Computed values

Task: estimate the DFT (r2SCAN) result for KNb3S6 [P-6m2, hexagonal].
Answer: average volume per atom 20.2 Å³ per atom

Q: What does DFT (r2SCAN) give for AlB2O6Sc [R-3, rhombohedral]?
A: The average volume per atom is 8.9 Å³ per atom.

Task: estimate the DFT (r2SCAN) result for IrTm [Pm-3m, cubic].
Answer: average volume per atom 18.9 Å³ per atom
Experiment gives it a volume of 18.85 Å³/atom (diffraction).

Task: estimate the DFT (PBEsol) result for C2NTa4 [R-3m, rhombohedral].
Answer: average volume per atom 12.0 Å³ per atom

Task: estimate the DFT (r2SCAN) result for IrLi2Mg [P-43m, cubic].
Answer: average volume per atom 14.6 Å³ per atom

Q: What does r²SCANh give for Mg7Zn16BiAs16 [C2/m]?
A: The average volume per atom is 19.4 Å³ per atom.

Task: estimate the r²SCAN+rVV10 result for GaGeNaS4 [I-4, tetragonal].
Answer: average volume per atom 23.0 Å³ per atom

Q: What does DFT (PBEsol) give for SmCo2Si2 [I4/mmm]?
A: The average volume per atom is 14.6 Å³ per atom.

Task: estimate the DFT (r2SCAN) result for La2SnSb [Cmcm].
Answer: average volume per atom 34.0 Å³ per atom

Q: What does DFT (r2SCAN) give for AlNO2Zn2 [Cmc2_1, orthorhombic]?
A: The average volume per atom is 11.3 Å³ per atom.

Task: estimate the DFT (r2SCAN) result for Cu4HfMg [F-43m, cubic].
Answer: average volume per atom 14.1 Å³ per atom

Task: estimate the hybrid DFT (HSE06) result for potassium diuranate [P2_1/c, monoclinic].
Answer: average volume per atom 16.8 Å³ per atom
As measured, K2U2O7 (P21) has a volume of 15.93 Å³/atom (diffraction).

Q: What does DFT (r2SCAN) give for B2Co2Nd [I4/mmm, tetragonal]?
A: The average volume per atom is 12.6 Å³ per atom.
Experiment gives B2Co2Nd (P-1) a volume of 12.69 Å³/atom (300 K, diffraction).

Q: What does DFT (r2SCAN) give for AuNaPb2 [Cmcm, orthorhombic]?
A: The average volume per atom is 27.1 Å³ per atom.

Task: estimate the rev-vdW-DF2 result for Ta4SeS [P4/nmm].
Answer: average volume per atom 17.9 Å³ per atom

Task: estimate the DFT (r2SCAN) result for YAuAl [Pnma].
Answer: average volume per atom 20.7 Å³ per atom

Q: What does DFT (r2SCAN) give for BaMg6Ge2 [P4/mmm]?
A: The average volume per atom is 23.9 Å³ per atom.

Q: What does r²SCAN+rVV10 give for N2SnY3 [P6_3/mmc, hexagonal]?
A: The average volume per atom is 18.5 Å³ per atom.

Q: What does DFT (r2SCAN) give for Fe3Ir [Fm-3m]?
A: The average volume per atom is 12.7 Å³ per atom.

Task: estimate the DFT (r2SCAN) result for NdCo9Si4 [I4/mcm].
Answer: average volume per atom 12.2 Å³ per atom

Q: What does r²SCAN+rVV10 give for Rb2SSe [Cmcm, orthorhombic]?
A: The average volume per atom is 33.7 Å³ per atom.

Task: estimate the DFT (r2SCAN) result for Mo5V [Cmmm, orthorhombic].
Answer: average volume per atom 15.2 Å³ per atom

Q: What does DFT (r2SCAN) give for In6Se7 [P21/m]?
A: The average volume per atom is 26.4 Å³ per atom.
In experiments on In6Se7 (P21), the volume is 25.55 Å³/atom (diffraction).

Task: estimate the r²SCAN+rVV10 result for IrSe16W7 [Amm2, orthorhombic].
Answer: average volume per atom 20.8 Å³ per atom

Q: What does r²SCAN+rVV10 give for Cd8Zn23PdTe32 [P-42m]?
A: The average volume per atom is 29.6 Å³ per atom.

Q: What does hybrid DFT (HSE06) give for La2ZnPdO6 [R-3]?
A: The average volume per atom is 12.3 Å³ per atom.

Q: What does DFT (r2SCAN) give for cubic barium zirconate [Pm-3m, cubic]?
A: The average volume per atom is 14.9 Å³ per atom.
Measurements on it find a volume of 14.73 Å³/atom (diffraction).

Task: estimate the DFT (r2SCAN) result for Nd4O14TiZr3 [R-3m, rhombohedral].
Answer: average volume per atom 13.6 Å³ per atom

Task: estimate the DFT (r2SCAN) result for FeN3Sr3 [P6_3/m, hexagonal].
Answer: average volume per atom 18.9 Å³ per atom

Task: estimate the DFT (r2SCAN) result for AlCaNi2 [Pmma, orthorhombic].
Answer: average volume per atom 16.8 Å³ per atom

Task: estimate the DFT (r2SCAN) result for gadolinium orthoferrite perovskite.
Answer: average volume per atom 11.5 Å³ per atom
When it is measured, the volume is 11.50 Å³/atom (diffraction).

Q: What does r²SCAN+rVV10 give for CdP2Sr2 [Cmc2_1, orthorhombic]?
A: The average volume per atom is 26.7 Å³ per atom.